Simulation summary

rock salt OSr was studied in r²SCAN (remark: without LO-TO splitting), where its highest-frequency Γ mode without LO–TO splitting equals 214 cm^-1. In experiments on it, the highest zone-centre phonon is 224 cm⁻¹.